| Formula | Symmetry | Case | Functional | Remark | Result | measured |
|---|---|---|---|---|---|---|
| SnRh₂Fe | I4/mmm | - | DFT (r2SCAN) | not the ground state | formation enthalpy -0.3 eV per atom | - |
| Cd₂Pb₂S₃Se | R3̄m | +1.2% shear deformation between [11̄00] and [0001] | DFT (LDA) | - | strain energy 0.417 meV per atom; shear component of the stress tensor 0.495 GPa | - |
| dolomite-type BaB₂SnO₆ | - | - | DFT (r2SCAN) | - | lowest optical phonon frequency at Γ (imaginary shown as negative) 94.35 cm^-1 | - |
| AlGa₂AsSeS₂ | Cm | - | hybrid DFT (HSE06) | - | calculated band-gap energy 1.2 eV | - |
| LiAgO | F-43m | - | DFT (r2SCAN) | - | lattice parameter a 5.343 angstrom; crystal density 5.695 g/cm³; mean nearest-neighbour (NN) spacing 2.314 angstrom | - |
| Ga2SbTe3Se | Cm | - | DFT (r2SCAN) | doubtful: the cell and its end members may not have kept one structure | energy of mixing ΔE_mix (reference states: Ga₂SbSe₄ and Ga₂SbTe₄, both in space group I4/m) 1.972 meV per atom | - |
| GaZn₃Mn₄Si₄ | Amm2 | - | hybrid DFT (HSE06) | - | calculated band-gap energy 0.0 eV | - |
| 2H-SnS₂ | P3̄m1 | (101̄0)-plane biaxial strain: -1.6% | CHGNet 0.3.0+D3(BJ) (machine-learned potential) | without LO-TO splitting | highest-frequency Γ mode without LO–TO splitting 278 cm^-1 | unstrained SnS2 (P-3m1): highest zone-centre phonon 339 cm⁻¹ (single crystal, room-temperature far-infrared reflectivity) |
| CdZn4S5 | R3m | +1.8% shear strain between [0001] and [11-20] | RS-DDH | - | calculated band-gap energy 2.9 eV | CdZn4S5 (alloy, F-43m): band gap 3.25 eV (film, 190 nm, optical absorption) |
| Cu2MgSnS2Se2 | C2 | - | DFT (r2SCAN) | - | lowest optical phonon frequency at Γ (imaginary shown as negative) 63.52 cm^-1 | - |
| hexagonal Ga₂S₃ | - | - | DFT (PBEsol) | - | lattice parameter a 6.407 angstrom; cell length c 18.02 angstrom; crystal density 3.666 g/cm³; longest Ga–X distance (X = first-shell neighbor) 2.330 angstrom | a = 6.385, c = 18.04 Å (diffraction structure determination); Ga2S3 (monoclinic, wurtzite superstructure, Cc): density 3.77 g/cm³ |
| PtPdCd₂H₈ | C2/m | - | PET-MAD-S 1.6 (machine-learned potential) | without LO-TO splitting | highest-frequency Γ mode without LO–TO splitting 2145 cm^-1 | - |
| CuIrHf₂ | Fm3̄m | same cell size and shape as Hf₂FeCu | DFT (r2SCAN) | - | density of electronic states g(E) within roughly 0.2 eV on either side of the Fermi level 0.597 states/eV per atom; ⟨vF⟩ 4.455 10⁵ m/s | - |
| Bi₂Au₂K₃Cs | Pm | - | DFT (r2SCAN) | doubtful | static dielectric constant 14 | - |
| LaMg₂As₂ | P3̄m1 | - | WC | - | density of electronic states g(E) within roughly 0.2 eV on either side of the Fermi level 0.382 states/eV per atom | - |
| Pd₂CaPAs | I4mm | - | DFT (r2SCAN) | - | ρλ along the c-axis 9.944 10⁻¹⁶ Ω m² | - |